First-principles data

Q: What does SevenNet-l3i5 (machine-learned potential) give for PbFe2F6 in P-31m (remark: doubtful: it relaxed to a cell whose proportions differ from the given one's by over 8%)?
A: The average volume per atom is 15.6 Å3/atom.

Q: What does GGA-PBEsol give for AgCu in P4/mmm?
A: The average volume per atom is 14.1 Å3/atom.

Task: estimate the GGA-PBEsol result for Sn<sub>3</sub>Cu<sub>5</sub>Ni<sub>4</sub> in P3m1 (+0.5% biaxial strain in the (11-20) plane).
Answer: average volume per atom 13.2 Å3/atom

Task: estimate the SevenNet-l3i5 (machine-learned potential) result for Ga<sub>6</sub>Sr<sub>4</sub>O<sub>12</sub>S in I-43m.
Answer: average volume per atom 19.0 Å3/atom

Q: What does r2SCAN meta-GGA give for Al<sub>4</sub>Ti<sub>2</sub>Y in I4/mmm?
A: The average volume per atom is 18.3 Å3/atom.

Task: estimate the HSE06 hybrid DFT result for Mo<sub>2</sub>V<sub>4</sub>ZrHfC<sub>6</sub> in Pm.
Answer: average volume per atom 11.0 Å3/atom

Task: estimate the r2SCAN meta-GGA result for LiSb<sub>3</sub>O<sub>4</sub>Br<sub>2</sub> in Amm2 (-1% biaxial strain in the (100) plane).
Answer: average volume per atom 17.3 Å3/atom

Task: estimate the OFR2 result for La2OsRhSi4 in Amm2.
Answer: average volume per atom 18.8 Å3/atom

Q: What does GGA-PBEsol give for B3AsSb2 in Cm?
A: The average volume per atom is 16.5 Å3/atom.

Q: What does BEEF-vdW give for Au<sub>3</sub>AsSe<sub>4</sub> in P-43m?
A: The average volume per atom is 27.4 Å3/atom.

Q: What does PET-MAD-S 1.6 (machine-learned potential) give for In<sub>2</sub>CaI<sub>4</sub> in C2/m?
A: The average volume per atom is 41.8 Å3/atom.

Task: estimate the GGA-PBEsol result for Ce<sub>2</sub>O<sub>2</sub>Cl<sub>5</sub> in Cmmm (-1.5% biaxial strain in the (010) plane).
Answer: average volume per atom 25.6 Å3/atom

Task: estimate the GGA-PBEsol result for MgPtGa in I4mm.
Answer: average volume per atom 15.6 Å3/atom

Task: estimate the PET-OMAD-S (machine-learned potential) result for PbGa<sub>2</sub>Y<sub>3</sub>Ge in Cm.
Answer: average volume per atom 23.1 Å3/atom

Task: estimate the r2SCAN meta-GGA result for TiNa<sub>2</sub>FCl<sub>4</sub> in P4/mmm.
Answer: average volume per atom 23.1 Å3/atom

Q: What does GGA-PBEsol give for carbon in C2/m (-1% uniaxial strain along [100])?
A: The average volume per atom is 6.0 Å3/atom.
In experiments on unstrained C (Fd-3m), the volume is 5.67 Å³/atom (293 K, diffraction).

Q: What does GGA-PBEsol give for Ga<sub>3</sub>ZnAu<sub>2</sub> in P-4m2?
A: The average volume per atom is 18.5 Å3/atom.

Task: estimate the PET-MAD-S 1.6 (machine-learned potential) result for PbZn4S3Se2 in I-4m2.
Answer: average volume per atom 23.3 Å3/atom

Task: estimate the r2SCAN meta-GGA result for strontium squarate in I4<sub>1</sub>/amd.
Answer: average volume per atom 15.1 Å3/atom

Task: estimate the r2SCAN meta-GGA result for xenotime-type lutetium arsenate.
Answer: average volume per atom 12.7 Å3/atom
Measurements on it find a volume of 12.53 Å³/atom (diffraction).

Task: estimate the GGA-PBEsol result for SnIn<sub>4</sub>Ni<sub>3</sub> in P4mm.
Answer: average volume per atom 17.6 Å3/atom

Task: estimate the rev-vdW-DF2 result for Sn<sub>3</sub>Mo<sub>2</sub>Se<sub>10</sub> in C2/m.
Answer: average volume per atom 24.0 Å3/atom

Task: estimate the SevenNet-0 (machine-learned potential) result for InSc<sub>3</sub>O in Pm-3m (+1% uniaxial strain along [111]).
Answer: average volume per atom 17.6 Å3/atom

Q: What does MACE-MPA-0+D3(BJ) (machine-learned potential) give for C3H3BrN2Se3 in P21/m (remark: doubtful: it relaxed to a cell whose proportions differ from the given one's by over 8%)?
A: The average volume per atom is 17.6 Å3/atom.